{"formula": "AuRh3Zn4", "sg": "Pmmm", "case": "lithium atom occupying a zinc lattice site (LiZn) (next to 4 Au and 4 Rh), 1-in-16 replacement", "xc": "DFT-PBEsol", "ΔE_sub [eV]": 0.0}
{"formula": "Cu8Pt3", "sg": "C2/m", "case": "neutral carbon at an interstitial site (C_i), 33-site supercell", "xc": "DFT-HSE06", "remark": "doubtful: the k-mesh, or the interpolation on it, may be too coarse", "electronic density of states near the Fermi level (within about 0.4 eV) [states/eV per atom]": 0.257}
{"formula": "Cd4HgSeTe4", "sg": "Cm", "case": "(010) surface plane, 4.5 Å thick film", "xc": "HISS", "electron affinity χ [eV]": 3.3}
{"formula": "Ag5AlPd3", "sg": "Imm2", "xc": "LAK", "remark": "doubtful: it includes the strain energy of another functional's geometry", "formation energy per atom [eV per atom]": -0.1}
{"formula": "Fe3Pt", "sg": "P63/mmc", "experiment": "Fe3Pt (Pm-3m): volume = 14.49 Å³/atom (diffraction)", "xc": "MEAM (force field)", "volume per atom [A^3/atom]": 13}
{"formula": "ordered Mg0.6Zn0.4", "sg": "Immm", "case": "(100) surface plane, 4.4 Å thick film", "xc": "HSE03", "calculated band-gap energy [eV]": 0.0}
{"formula": "Hf2IrMn", "sg": "Fm-3m", "case": "nickel atom occupying an iridium lattice site (NiIr), 1-in-8 replacement", "xc": "DFT-PBEsol", "electronic density of states near the Fermi level (within about 0.4 eV) [states/eV per atom]": 0.426, "spin polarisation near the Fermi level [%]": -0.35}
{"formula": "YZr5In6", "sg": "Immm", "xc": "DFT-r2SCAN", "volume per atom [A^3/atom]": 23}
{"formula": "Sc5Co2In4", "sg": "Pbam", "case": "(100) surface, 11.2 Å film", "xc": "DFT (LDA)", "electronic density of states near the Fermi level (within about 0.2 eV) [states/eV per atom]": 0.716}
{"formula": "Al2GaP3", "sg": "P3m1", "case": "neutral phosphorus vacancy defect (VP) (next to 1 Al and 3 Ga), 24-site supercell", "xc": "DFT (LDA)", "remark": "doubtful: the moment doesn't fit the electron count, so bands are partly filled on this k-mesh", "net spin magnetic moment per cell [μB]": 0.555, "largest atomic spin magnetic moment [μB]": 0.040}
{"formula": "Ca2Pd6Sb", "sg": "C2/m", "case": "Co substituting for Pd (10-fold site), 1 in 24", "xc": "DFT-HSE06", "electronic density of states near the Fermi level (within about 0.4 eV) [states/eV per atom]": 0.375, "spin polarisation near the Fermi level [%]": 0.78, "net spin magnetic moment per cell [μB]": 2.186, "largest atomic spin magnetic moment [μB]": 2.377}
{"formula": "CaMgSn6", "sg": "P4/mmm", "xc": "DFT (LDA)", "electronic density of states near the Fermi level (within about 0.4 eV) [states/eV per atom]": 0.466}